Simulation summary

According to HSE06, Ag2HgGeTe3S (Cm) has a calculated band gap of 0.75 eV.
At the r2SCAN+rVV10 level, MgAgSb (I-4c2) (temperature: 300) shows a lattice thermal conductivity along c at 300 K by the Boltzmann equation in r2SCAN of 0.57 W/(m K). In experiments on MgAgSb (I-4c2), the thermal conductivity is 0.85 W/(m K) (300 K, less the electrons' part, fit to measured lattice thermal conductivity).
According to r2SCAN+U, KCoO2 (R-3m) has a volume of 11.0 Å³ per atom. As measured, KCoO2 (P4/nmm) has a volume of 14.36 Å³/atom (diffraction).
At the r²SCAN level, the (0001) surface of ScTi2B6 (P6/mmm) shows a work function of 3.33 eV.